1. PdCoOS (No. 160): DFT (PBE) volume per atom 13.3 Å3/atom
2. PtZnSeTe (No. 123), uniaxial strain ∥ [110]: -1.2%: r2SCAN meta-GGA volume per atom 20.2 Å3/atom
3. AuNiSn2 (No. 187): PET-OMat-S (machine-learned potential) volume per atom 20.3 Å3/atom
4. monoclinic zirconia (No. 14), under biaxial strain of -0.8% in the (010) plane: DFT (PBEsol) volume per atom 11.5 Å3/atom; vs experiment: unstrained ZrO2 (P21/c): volume 11.73 Å³/atom (298 K, diffraction)
5. CdBiS2Cl (No. 62), under biaxial strain of -2% in the (100) plane: DFT (PBE) volume per atom 24.4 Å3/atom; vs experiment: unstrained CdBiS2Cl (Pnma): volume 23.76 Å³/atom (293 K, diffraction)
6. vanadium nitride (No. 186): r2SCAN meta-GGA volume per atom 10.6 Å3/atom; vs experiment: VN (Fm-3m): volume 8.77 Å³/atom (diffraction)
7. MnFePt3Ni3 (No. 99): DFT (PBEsol) volume per atom 12.7 Å3/atom
8. CoAgCu (No. 44), pressure: 6 GPa: EAM (force field) volume per atom 13.1 Å3/atom
9. FeNiAs8 (No. 15): DFT (PBE) volume per atom 19.1 Å3/atom
10. cubic calcium titanate (No. 221): optB88-vdW volume per atom 11.6 Å3/atom; vs experiment: CaTiO3 (Pnma): volume 11.18 Å³/atom (diffraction)
11. L12 Pd3Fe (Pm-3m): DFT (PBEsol) volume per atom 14.0 Å3/atom
12. Ag2W3O9 (No. 164): DFT (PBEsol) volume per atom 12.4 Å3/atom
13. ordered Na0.5Li0.5AsSe2 (No. 8), uniaxial strain ∥ [010]: +1%: DFT (PBEsol) volume per atom 22.5 Å3/atom
14. ScPb2TaO6 (Amm2), +1.2% biaxial strain in the (010) plane: SevenNet-l3i5 (machine-learned potential) volume per atom 14.5 Å3/atom
15. InCuH2O2 (No. 115), pressure: 8 GPa: PET-MAD-S 1.6 (machine-learned potential) volume per atom 10.0 Å3/atom
16. CsInTe3 (No. 14): PET-OMat-S+D3(BJ) (machine-learned potential) volume per atom 40.6 Å3/atom
17. Ca3Ag3SbPAs (No. 174), under biaxial strain of +0.5% in the (0001) plane: DFT (PBEsol) volume per atom 21.3 Å3/atom
18. tetragonal bismuth oxychloride (No. 129), uniaxial strain ∥ [110]: +3%: MACE-MPA-0+D3(BJ) (machine-learned potential) volume per atom 18.7 Å3/atom; vs experiment: unstrained BiOCl (P4/nmm): volume 18.59 Å³/atom (diffraction)
19. Ag2InSn (No. 65), under biaxial strain of +1% in the (010) plane: DFT (PBE) volume per atom 21.8 Å3/atom
20. beta-lithium orthovanadate: PET-MAD-S 1.6 (machine-learned potential) volume per atom 10.5 Å3/atom; vs experiment: volume 10.65 Å³/atom (diffraction)
21. IrCo (No. 6), under biaxial strain of -3% in the (010) plane: DFT (PBE) volume per atom 12.4 Å3/atom
22. Pb2Zr2N3F3 (Pmmm), at 10 GPa: r2SCAN+rVV10 volume per atom 14.0 Å3/atom
23. Hf2ZrNbO8 (P-4m2), +2.4% biaxial strain in the (001) plane: PET-OMat-S (machine-learned potential) volume per atom 11.7 Å3/atom
24. Zr3SiO8 (No. 38): DFT-LDA volume per atom 10.4 Å3/atom
25. TaSbO5 (No. 107): CHGNet 0.3.0 (machine-learned potential) volume per atom 19.0 Å3/atom
26. Ba2SrTi3O9 (No. 156), under biaxial strain of -1.5% in the (001) plane: MACE-MPA-0 (machine-learned potential) (remark: doubtful: the cells may differ in a second way, such as a distortion that only some of them made, so their differences needn't come from the stated change) volume per atom 12.8 Å3/atom
27. BaMnSb2 (No. 139): DFT (PBEsol) volume per atom 28.8 Å3/atom; vs experiment: volume 31.22 Å³/atom (diffraction)
28. Cr2Tl (I4/mmm), -3% biaxial strain in the (001) plane: PET-MAD-S 1.6 (machine-learned potential) volume per atom 15.4 Å3/atom
29. lithium oxide (No. 224): r2SCAN+D3(BJ) volume per atom 11.7 Å3/atom; vs experiment: Li2O (Fm-3m): volume 8.26 Å³/atom (diffraction)
30. Cu2S (I41/amd): PET-MAD-S 1.6 (machine-learned potential) volume per atom 15.1 Å3/atom; vs experiment: Cu2S (P43212): volume 15.02 Å³/atom (diffraction)
31. CdZnS2 (P3m1), -1.2% uniaxial strain along [0001]: PET-OMat-S (machine-learned potential) volume per atom 23.0 Å3/atom
32. cubic perovskite magnesium titanate, pressure: 8 GPa: PET-OMAD-S (machine-learned potential) volume per atom 10.6 Å3/atom; vs experiment: MgTiO3 (R-3) at ambient pressure: volume 10.25 Å³/atom (diffraction)